Task: estimate the r²SCAN result for VCr3Ru4Pt3Be3 (P4mm).
Answer: maximum on-site magnetic moment 3.20 μB, μ0M 0.00 T, spin polarization ratio at the Fermi energy (absolute value) 0.00 % and FM stabilisation energy against the most favourable competing order -235 meV per magnetic atom

Task: estimate the r²SCAN result for manganese beryllium carbide (Mn2BeC) (R-3m, #166).
Answer: ρ 5.40 g cm⁻³, crystal binding energy relative to isolated atoms 4.42 eV atom⁻¹ and electronic DOS g(EF) 0.344 per eV per atom

Task: estimate the r2SCAN+rVV10 result for Ni2TeS (C2/m).
Answer: ρ 6.72 g cm⁻³, formation energy with respect to competing phases 4 meV/atom, crystal binding energy relative to isolated atoms 4.22 eV atom⁻¹ and electronic DOS g(EF) 0.47 per eV per atom

Task: estimate the r²SCAN result for Li12AgTi5Si6O29 (P4mm, #99).
Answer: formation energy from the elements -2.79 eV atom⁻¹

Task: estimate the diffusion Monte Carlo on cohesion (with LDA's fixed nodes, against r2SCAN+rVV10) result for SO2 (sulfur(IV) oxide) (Aea2, #41).
Answer: change in cohesive energy on going from DFT to diffusion QMC -0.22 eV atom⁻¹

Q: What does r²SCAN give for Ca5MgFe4(CO3)12 (P-1, #2)?
A: The ρ is 3.06 g cm⁻³, the formation energy with respect to competing phases is 19 meV/atom and the crystal binding energy relative to isolated atoms is 5.81 eV atom⁻¹.

Q: What does r2SCAN+U give for K2V3O8 (P4bm) (remark: the magnetic order is undecided)?
A: The maximum on-site magnetic moment is 0.66 μB, the μ0M is 0.06 T and the FM stabilisation energy against the most favourable competing order is 0.0 meV per magnetic atom.
When K2V3O8 (P4bm) is measured, the ordered moment is 0.72 μB (single crystal, for V, 1.6 K, single-crystal neutron diffraction).

Task: estimate the r2SCAN+U result for nickel manganese indium oxide (NiMnIn2O6) (P21/c, #14).
Answer: maximum on-site magnetic moment 2.74 μB, μ0M 0.56 T and FM stabilisation energy against the most favourable competing order 9 meV per magnetic atom
Experimentally, it has an ordered moment of 3 μB (for Mn, 1.5 K, neutron powder diffraction).

Q: What does r2SCAN+rVV10 give for the (001) surface of Zn2SbAs (P212121)?
A: The E_surf is 0.57 J m⁻².

Q: What does r2SCAN+rVV10 give for CuHfTaTe5 (P21/m)?
A: The formation energy from the elements is -0.55 eV atom⁻¹.

Task: estimate the PET-OMat, harmonic, on a structure that the potential relaxed and DFT didn't result for barium chromium telluride (BaCr2Te4) (Pnma, #62).
Answer: lowest zone-center optical phonon frequency (MLIP, imaginary shown as negative) 34 cm⁻¹, highest Γ-point phonon frequency without LO-TO splitting (machine-learning potential) 210 cm⁻¹, lowest cell-doubling zone-boundary phonon frequency (MLIP, imaginary modes shown as negative) 21 cm⁻¹, MLIP minimum phonon frequency ω_min (negative if imaginary, otherwise 0) 0 cm⁻¹, upper limit of the phonon spectrum predicted by an ML potential 216 cm⁻¹ and average vibrational frequency calculated with a machine-learned force field 119 cm⁻¹

Task: estimate the GGA-PBEsol result for manganese hafnium titanium nitride (MnHfTi4N5) (P4/nmm, #129).
Answer: K0 289 GPa

Q: What does r2SCAN, at 300 K with vibrations give for tantalum niobium beryllium boride (TaNb3Be4B4) (P-6m2, #187)?
A: The r2SCAN volume at 300 K including vibrational effects is 10.11 Å^3/atom.

Task: estimate the r2SCAN+U result for CaMnTi2O6 (P42mc).
Answer: magnetization M 0.00 μB per atom

Task: estimate the r²SCAN result for Mn6CoOs2 intermetallic (C2/m, #12).
Answer: V/N 13.2 Å^3/atom

Q: What does r2SCANh give for SrCaHf2Ta4O12 (Pmm2)?
A: The V/N is 12.5 Å^3/atom.